Q: What does r²SCAN give for MnPtP [F-43m, cubic]?
A: The density of states within about 0.2 eV of the Fermi level is 0.351 states/eV per atom, the mean Fermi velocity is 5.752 10⁵ m/s, the spin polarisation near the Fermi level is 77.06 % and the largest spin moment on one atom is 3.976 μB.

Task: estimate the GGA-PBE result for SnSi6C3 [Cm, monoclinic] (9 GPa).
Answer: density of states within about 0.2 eV of the Fermi level 0.202 states/eV per atom

Task: estimate the GGA-PBE result for Cu4CoNiSn2 [Amm2].
Answer: density of states within about 0.2 eV of the Fermi level 0.574 states/eV per atom

Task: estimate the RPBE result for Mn2NiPdSb2 [R3m, rhombohedral].
Answer: density of states within about 0.2 eV of the Fermi level 0.265 states/eV per atom, spin polarisation near the Fermi level 76.16 % and largest spin moment on one atom 3.804 μB

Task: estimate the AM05 result for YCo5 [P6/mmm].
Answer: density of states within about 0.2 eV of the Fermi level 1.596 states/eV per atom, spin polarisation near the Fermi level -76.25 % and largest spin moment on one atom 1.450 μB
Experiment gives it an ordered moment of 1.72 μB (for Co, polarized neutron diffraction).

Q: What does PW91 give for Ta3Ti2C5 [C2/m, monoclinic]?
A: The density of states within about 0.2 eV of the Fermi level is 0.311 states/eV per atom.

Q: What does LDA give for Ni4Hg3Sn3 [P2/m, monoclinic] (biaxial ε_∥ = +0.75%, (001) plane)?
A: The density of states within about 0.2 eV of the Fermi level is 0.438 states/eV per atom, the energy relative to the unstrained cell is 0.991 meV/atom and the mean in-plane stress, positive in tension is 1.175 GPa.

Q: What does GGA-PBEsol give for ZrWN2 [P4/mmm]?
A: The density of states within about 0.2 eV of the Fermi level is 0.531 states/eV per atom and the mean Fermi velocity is 6.012 10⁵ m/s.